{"formula": "BiBrH₂Na₆", "sg": "P6₃/mmc", "xc": "DD-RSH-CAM with spin-orbit coupling", "calculated lowest direct band-to-band transition energy minus band gap in DD-RSH-CAM [eV]": 0.16}
{"formula": "Ag₃P₂Tl₃", "sg": "R3̄m", "xc": "r2SCAN+rVV10", "bulk modulus B [GPa]": 41}
{"formula": "BPt₆Ti₂", "sg": "Fm3̄m", "xc": "DFT-r2SCAN", "theoretical density [g/cc]": 16.02, "atomisation energy per atom [eV per atom]": 6.15}
{"formula": "Ag₂Cl₆Zr", "sg": "P3̄1c", "xc": "r2SCAN+rVV10", "formation enthalpy [eV per atom]": -1.50}
{"formula": "InPd₅Se", "sg": "P4/mmm", "xc": "DFT-r2SCAN", "elastic shear modulus [GPa]": 41, "elastic modulus (E) [GPa]": 112}
{"formula": "NaTe₃", "sg": "P3̄c1", "xc": "r2SCAN+rVV10", "formation enthalpy [eV per atom]": -0.47, "experiment": "formation enthalpy = -50.3 kcal/mol, or -0.545 eV/atom (298 K)"}
{"formula": "CaLuY3Si3O13", "sg": "P63", "xc": "DFT-r2SCAN", "magnetic moment [μB/atom]": 0.00}
{"formula": "AuCsS₃", "sg": "C2/m", "xc": "r2SCAN+rVV10", "mean atomic volume [A^3/atom]": 30.0}
{"formula": "Li3NbO4", "sg": "P-3m1", "xc": "DFT-HSE06", "calculated energy gap [eV]": 6.70}
{"formula": "Fe₂NaP₂", "sg": "I4/mmm", "xc": "DFT-r2SCAN", "formation enthalpy [eV per atom]": -0.41}
{"formula": "zirconium diiodide", "sg": "R3m", "xc": "r2SCAN+rVV10", "magnetic moment [μB/atom]": 0.00}
{"formula": "Ba2Fe2O5", "sg": "I4/mmm", "xc": "r2SCAN+U", "magnetic moment [μB/atom]": 0.00}
{"formula": "copper oxysulfate", "sg": "Fddd", "xc": "r2SCANh", "magnetic moment [μB/atom]": 0.00, "experiment": "CuS0.5O2.5 (alloy, C2/m): saturation moment per atom = 0.0575 μB (along b, 1.5 K, neutron diffraction)"}
{"formula": "titanium(IV) nitride", "sg": "C2/m", "case": "compare: mixture", "xc": "BEEF-vdW", "BEEF-vdW formation energy [eV per atom]": -1.331, "BEEF-vdW ensemble standard deviation of the formation energy [eV per atom]": 0.227, "spread in the energy relative to the mixture of competing phases [meV per atom]": 74, "proportion of ensemble members predicting it to be more stable than the competing-phase mixture [%]": 12}
{"formula": "F₇MnPd₂", "sg": "P2₁", "xc": "r2SCAN+U", "maximum local magnetic moment [Bohr magnetons]": 3.34, "magnetization [T]": 0.00, "E(lowest non-FM order) − E(FM) [meV per magnetic atom]": -52.5}
{"formula": "Cs2ClF", "sg": "P4/mmm", "xc": "DFT-r2SCAN", "calculated energy gap [eV]": 5.19}